Simulation summary

ZrRh2Pd (space group P4/mmm) by hybrid DFT (HSE06) => volume 15.2 A^3/atom
NbWSi2C4 (space group P3m1) by hybrid DFT (HSE06) => volume 11.7 A^3/atom
HgHfPd (space group P4/nmm) by hybrid DFT (HSE06) => volume 19.4 A^3/atom
SrCa2TeSe2 (space group Cm) by PET-OMat-S (machine-learned potential) => volume 30.2 A^3/atom
Cd2Zn3SSe4 (space group R3m), (11-20)-plane biaxial strain: -1.5% by DFT (r2SCAN) => volume 24.0 A^3/atom
magnesium boron nitride (space group P4/mmm), (001)-plane biaxial strain: +3% by DFT-PBEsol => volume 11.2 A^3/atom; vs experiment: unstrained Mg3BN3 (P63/mmc): volume 12.46 Å³/atom (diffraction)
Rb4SeTe (space group R-3m) by DFT (r2SCAN) => volume 47.8 A^3/atom
Ru2PdAl3 (space group Cmmm) by DFT-PBEsol => volume 13.3 A^3/atom
TaNi2Al (space group Immm) by MACE-MPA-0 (machine-learned potential) => volume 13.3 A^3/atom
CsNaSeF6 (space group P312), -1% biaxial strain in the (0001) plane by DFT (r2SCAN) => volume 20.0 A^3/atom
YSeO3F (space group P21/m), +0.75% uniaxial strain along [100] by DFT-PBEsol => volume 16.5 A^3/atom
GaBNP (space group P3m1), at 8 GPa by PET-MAD-S 1.6 (machine-learned potential) => volume 11.3 A^3/atom
B3AlP2As2 (space group R3m) by GFN1-xTB (tight binding) => volume 14.6 A^3/atom
CaInI3 (space group Cmcm) by DFT-PBEsol => volume 37.6 A^3/atom
Ti2RhPtSi2 (space group P-6m2) by DFT (LDA) => volume 13.8 A^3/atom
BaCaPtO3 (space group C2/m) by r2SCAN+rVV10 => volume 15.2 A^3/atom